Calculated properties

As measured, unstrained Ca2GeO4 (Pnma) has a volume of 14.46 Å³/atom (295 K, diffraction). At the r2SCAN level, K2NiF4-type Ca₂GeO₄ (+0.75% biaxial strain in the (100) plane) shows a volume per atom of 11.8 Å3/atom.